Calculated properties

According to r2SCAN, titanium dioxide [Pnma, orthorhombic] has a theoretical E<sub>gap</sub> of 3.7 eV. In the lab, TiO2 (anatase, I41/amd) shows a band gap of 3.2 eV (bulk value).
According to r2SCAN, InSbSeTe [Ima2, orthorhombic] has a heat of formation of -0.2 eV atom⁻¹.
According to PW91, Co<sub>2</sub>Fe<sub>3</sub>Ni<sub>7</sub> [P-4m2, tetragonal] (+2.4% biaxial strain in the (001) plane) has a net magnetization of 1.3 μB per atom.
At the PBE level, HfSi<sub>6</sub>W<sub>2</sub> [C2/m, monoclinic] shows a calculated density of 9.060 g/cm³, a mean distance to the closest neighbouring atom of 2.639 Å, a unit-cell edge length a of 8.657 Å, a lattice parameter b of 3.260 Å, a c lattice constant of 9.993 Å and a conventional unit cell angle β of 111.7 °.
According to PBEsol, BaHf<sub>2</sub>O<sub>6</sub>Pb [Pmm2, orthorhombic] (+2.4% uniaxial strain along [001]) has a mean atomic volume of 14 A^3/atom.
At the r2SCAN level, Ni<sub>3</sub>Pd<sub>2</sub>PtRu<sub>2</sub> [Pmm2, orthorhombic] shows a theoretical E<sub>gap</sub> of 0.0 eV.
At the PBEsol level, MgSb<sub>2</sub> [I4/mmm, tetragonal] shows a DOS near E<sub>F</sub> (about ±0.4 eV) of 0.504 states/eV per atom and an E − E(P21/m) of 49.38 meV atom⁻¹.
According to PBEsol, HfN<sub>2</sub>Ta [P-6m2, hexagonal] has a mean atomic volume of 11 A^3/atom.
At the PET-OMat-S (machine-learned potential) level, Ir<sub>5</sub>Pt<sub>3</sub>Si<sub>8</sub> [Cm, monoclinic] shows a K<sub>0</sub> of 197 GPa.
At the PBE0@PBE level, ordered GeSe<sub>0.5</sub>Te<sub>0.5</sub> [Cm, monoclinic] shows a theoretical direct band gap of 1.522 eV.
According to PBE, chromium nitride [P6<sub>3</sub>/mmc, hexagonal] (on the lattice of MoN) has a net magnetization of 0.3 μB per atom.
At the PET-OMAD-S (machine-learned potential) level, P<sub>4</sub>TeTi<sub>2</sub> [P-6m2, hexagonal] (remark: without LO-TO splitting) shows a top zone-centre optical mode of 494 cm-1.
According to PET-MAD-S 1.6 (machine-learned potential), Si<sub>2</sub>Sn [I-4m2, tetragonal] (+1.6% biaxial strain in the (110) plane, other dimensions held) (remark: without LO-TO splitting) has a top zone-centre optical mode of 425 cm-1.
At the r2SCAN level, ordered Ta<sub>0.2</sub>Nb<sub>0.8</sub>N [P-6m2, hexagonal] (+1.2% biaxial strain in the (11-20) plane) shows a DOS near E<sub>F</sub> (about ±0.2 eV) of 0.058 states/eV per atom, a total energy per atom referenced to zero strain of 7.330 meV atom⁻¹ and an average in-plane normal stress (+ tensile, − compressive) of 8.840 GPa.
At the r2SCAN+D4 level, In4SeS3 [P1] (-1.5% biaxial strain in the (001) plane) shows an electron effective mass of 0.30 m0.
According to PBEsol, RbTeTl [Pnma, orthorhombic] has an electron effective mass of 0.57 m0.
At the PBEsol level, Ga5As3Sb2 [R3m] (+1% biaxial strain in the (0001) plane, other dimensions held) shows a theoretical E<sub>gap</sub> of 0.0 eV. As measured, GaAs0.6Sb0.4 (alloy, F-43m) has a band gap of 0.95 eV (298 K, E0 transition; flash-evaporated films and bulk samples, optical measurement).
At the PBE level, ordered TiSi<sub>0.5</sub>Ge<sub>1.5</sub> [C2, monoclinic] shows a DOS near E<sub>F</sub> (about ±0.2 eV) of 0.369 states/eV per atom.
According to rev-vdW-DF2, GeBi4Te7 [P-3m1] has a heat of formation of -0.2 eV atom⁻¹. In experiments on it, the formation enthalpy is -231.7 kJ/mol (powder, 298 K, EMF of concentration cells).
According to PET-OMat-S (machine-learned potential), Ga<sub>2</sub>Pt<sub>2</sub>Y [I4/mmm, tetragonal] has a lowest zone-center optical phonon frequency (negative if imaginary) of 80.11 cm-1.
At the PBE level, Li4ZrS3O [Cmc21] shows a maximum first-shell bond length around oxygen of 2.123 Å.
At the PBE level, Mg<sub>2</sub>P<sub>2</sub>Pb [P-4m2, tetragonal] shows a mean atomic volume of 22 A^3/atom.
At the GW (G0W0@PBE) level, rock salt aluminum nitride shows a theoretical direct band gap of 7.108 eV. Experimentally, AlN (F-43m) has a smallest direct gap of 5.93 eV (film, spectroscopic ellipsometry).
At the r2SCAN level, As<sub>7</sub>Ga<sub>3</sub>In<sub>4</sub> [R3m, rhombohedral] (-2% biaxial strain in the (0001) plane) (remark: doubtful: the gap is so narrow that the bands may be crossed or inverted) shows a theoretical E<sub>gap</sub> of 0.1 eV.
According to SevenNet-l3i5 (machine-learned potential), ScBiTi2O6 [R3] (remark: without LO-TO splitting) has a top zone-centre optical mode of 498 cm-1.
At the WC level, Li<sub>8</sub>O<sub>6</sub>V [R-3, rhombohedral] (at 9 GPa) shows a net magnetization of 0.1 μB per atom.
At the PBE+D3(BJ) level, HfSe<sub>6</sub>TaV [P3m1, trigonal] (-1.5% biaxial strain in the (0001) plane) shows a net magnetization of 0.1 μB per atom.
At the PET-OMat-S (machine-learned potential) level, ordered Ba<sub>0.5</sub>Sr<sub>0.5</sub>Si<sub>2</sub> [P-3m1, trigonal] shows a lowest zone-center optical phonon frequency (negative if imaginary) of 85.75 cm-1.
At the PET-OMAD-S (machine-learned potential) level, ordered Ba<sub>0.5</sub>Sr<sub>0.5</sub>ZrO<sub>3</sub> [P4/mmm, tetragonal] shows a Voigt–Reuss–Hill shear modulus of 89.23 GPa, a Young's modulus (Voigt–Reuss–Hill average) of 224.6 GPa, an elastic tensor component C<sub>11</sub> of 314.3 GPa, an elastic tensor component C<sub>12</sub> of 75.98 GPa, an elastic tensor component C<sub>13</sub> of 74.91 GPa and an elastic tensor component C<sub>33</sub> of 314.2 GPa.
At the PBEsol level, GaN<sub>3</sub>Sc<sub>2</sub> [P-3m1, trigonal] shows a lowest zone-center optical phonon frequency (negative if imaginary) of 119.3 cm-1 and a ⟨ε<sub>∞</sub>⟩ of 9.710.
According to SevenNet-0 (machine-learned potential), GeN<sub>4</sub>Si<sub>2</sub> [Imma, orthorhombic] (+1.6% biaxial strain in the (001) plane, other dimensions held) has a total energy per atom referenced to zero strain of 9.076 meV atom⁻¹ and an average in-plane normal stress (+ tensile, − compressive) of 9.646 GPa.
At the PBE level, Mo4AlSe8 [F-43m] (started as Imm2) (remark: doubtful: the cell's symmetry or starting geometry may have kept it from a lower structure) shows a heat of formation of -0.6 eV atom⁻¹.